DFT results

According to r2SCAN+U, orthorhombic NiSeO₃ (Pnma) has an E_f of -1.1 eV per atom. Experiment gives NiSeO3 (phase not stated) a formation enthalpy of -135.6 kcal/mol (298 K).
According to r²SCAN, monoclinic Fe₂Ni₃Te₂O₁₂ (C2) has a cell volume per atom of 10 Å³/atom.
At the the learned potential PET-OMat, at its own relaxed structure and not DFT's level, tetragonal Pb₂CuTm₅ (I4/mcm) shows a mean atomic volume of the MLFF-optimized structure of 26.62 Å³/atom, a formation energy from a machine learning potential at its own optimized geometries of -0.356 eV per atom and a ML-potential decomposition energy (negative if stable, all structures relaxed with the same potential) of 51 meV/atom.
At the PBEsol, quasi-harmonic to first order level, hexagonal AcPrI₆ (P6̄) shows an average linear thermal expansion coefficient at 300 K (PBEsol) of 20.8 ×10⁻⁶ K⁻¹ and an average Grüneisen parameter at 300 K (PBEsol) of 1.42.
According to r2SCAN+U, tetragonal Fe₃CsF₁₀ (P4/mmm) has an E_f of -2.7 eV per atom.
According to r2SCAN+U, Co2CrTaO6 (R3) has an E_f of -2.2 eV per atom.
At the GGA-PBE level, cubic Cr₄SiS₈ (F4̄3m) shows a total magnetic moment per atom of 0.0 μ_B/atom.
According to r²SCAN, rhombohedral IrMgBiNaO₆ (R3) has a total magnetic moment per atom of 0.0 μ_B/atom.
At the r2SCAN+rVV10 level, tetragonal CaLiBN₂ (P4/nmm) shows a cell volume per atom of 12 Å³/atom.
According to r²SCAN, T-TaYO₄ (I4₁/a) has an E_f of -3.5 eV per atom. When TaYO4 (M' monoclinic, P2/c) is measured, the formation enthalpy is -2067 kJ/mol (powder, 298 K, oxide melt solution calorimetry with literature oxide enthalpies).
According to r²SCAN, rhombohedral Zn₂Cd₁₅Ba₂ (R3̄m) has a cell volume per atom of 24 Å³/atom.
According to PET-OMat, harmonic, on a structure that the potential relaxed and DFT didn't, cubic OsLiO₃ (Im3̄) has a wavenumber of the lowest-lying q = 0 optical phonon computed with an ML potential (negative for an unstable mode) of -136 cm-1, a highest Γ-point phonon frequency without LO-TO splitting (machine-learning potential) of 681 cm-1, a lowest phonon frequency at cell-doubling wavevectors from a machine-learning potential (negative if imaginary) of -134 cm-1, a wavenumber of the largest imaginary mode from a machine-learned force field (written as negative, 0 if absent) of -136 cm-1 and an upper limit of the phonon spectrum predicted by an ML potential of 687 cm-1.